First-principles data

Task: estimate the r²SCAN result for CoFe4Zn4 in I4/mmm, #139.
Answer: cell volume per atom 12 A^3/atom

Task: estimate the HSE result for BaNi3Co2O10 in C2/m.
Answer: cell volume per atom 13 A^3/atom

Q: What does r²SCAN give for AlIr2Ti in P4/mmm, #123?
A: The cell volume per atom is 14 A^3/atom.

Task: estimate the r²SCAN result for MoN2Pt in P-6m2, #187.
Answer: cell volume per atom 12 A^3/atom

Task: estimate the r²SCAN result for Ge3TeZr5 in Cmcm, #63.
Answer: cell volume per atom 20 A^3/atom

Task: estimate the GGA-PBEsol result for Al3CrMoSi in Pc, #7.
Answer: cell volume per atom 14 A^3/atom

Task: estimate the r²SCAN+U result for B16Bi8Fe7LaO48 in P-1, #2.
Answer: cell volume per atom 11 A^3/atom

Task: estimate the r²SCAN result for Cu3Ir8Li4Sb4Sc3Sn6Zr7 in P2, #3.
Answer: cell volume per atom 19 A^3/atom

Q: What does GGA-PBEsol give for Ti8VB18 in P6/mmm?
A: The cell volume per atom is 8 A^3/atom.

Q: What does r²SCAN+rVV10 give for K2Ir5In2Sn8 in P-3m1?
A: The cell volume per atom is 26 A^3/atom.

Task: estimate the r²SCAN result for Ag4Li4PtSn3 in P3m1, #156.
Answer: cell volume per atom 17 A^3/atom

Task: estimate the HSE result for elpasolite Cs2I6LaNa.
Answer: cell volume per atom 50 A^3/atom

Q: What does r²SCAN give for Zr3AlGe2Si3 in Cmcm?
A: The cell volume per atom is 17 A^3/atom.

Q: What does HSE give for Ag2AlInO4 in P-3m1, #164?
A: The cell volume per atom is 13 A^3/atom.

Q: What does r²SCAN give for Sc2B2Cl in P63/mmc?
A: The cell volume per atom is 13 A^3/atom.

Task: estimate the r²SCAN result for GeW3 in P4/nmm, #129.
Answer: cell volume per atom 16 A^3/atom

Q: What does HSE give for Ca2FNbO4 in Pnma, #62?
A: The cell volume per atom is 15 A^3/atom.

In the lab, CaSc2O4 (Pnma) shows a volume of 12.20 Å³/atom (diffraction).
Q: What does GGA-PBEsol give for calcium scandium oxide in Fd-3m, #227?
A: The cell volume per atom is 13 A^3/atom.

Task: estimate the r²SCAN result for Ni9Pt7 in R-3m.
Answer: cell volume per atom 13 A^3/atom

Task: estimate the r²SCAN+rVV10 result for AsCs7Te2 in Cm, #8.
Answer: cell volume per atom 51 A^3/atom

Q: What does r²SCAN+rVV10 give for Zn5Ga10Se12S8 in I-4?
A: The cell volume per atom is 22 A^3/atom.

Task: estimate the r²SCAN result for RhRu3 in P-3m1, #164.
Answer: cell volume per atom 14 A^3/atom

Task: estimate the r²SCAN result for CaCu3 in R-3m, #166.
Answer: cell volume per atom 16 A^3/atom

Q: What does r²SCAN give for Bi7CaLa7O32Te in P2, #3?
A: The cell volume per atom is 15 A^3/atom.

Task: estimate the r²SCAN result for In3Ni in P-3m1, #164.
Answer: cell volume per atom 22 A^3/atom

Q: What does r²SCAN give for Mo2Ni21B6 in Fm-3m?
A: The cell volume per atom is 10 A^3/atom.

Q: What does r²SCAN give for HoCu4Al in Cmmm?
A: The cell volume per atom is 15 A^3/atom.

Q: What does r²SCAN give for Sc2BiSb in R-3m?
A: The cell volume per atom is 26 A^3/atom.

Experiment gives MoS2 (R3m) a volume of 17.61 Å³/atom (diffraction).
Q: What does HSE06+D3 give for 3R-MoS2 in R3m?
A: The cell volume per atom is 17 A^3/atom.

Q: What does r²SCAN give for NbPdTa10 in P4/mmm, #123?
A: The cell volume per atom is 18 A^3/atom.

Q: What does r²SCAN give for AlCuS4Zn2 in Pc, #7?
A: The cell volume per atom is 19 A^3/atom.

Experimentally, B2BaHfO6 (R3c) has a volume of 13.00 Å³/atom (295 K, diffraction).
Q: What does HSE give for B2BaHfO6 in R-3, #148?
A: The cell volume per atom is 13 A^3/atom.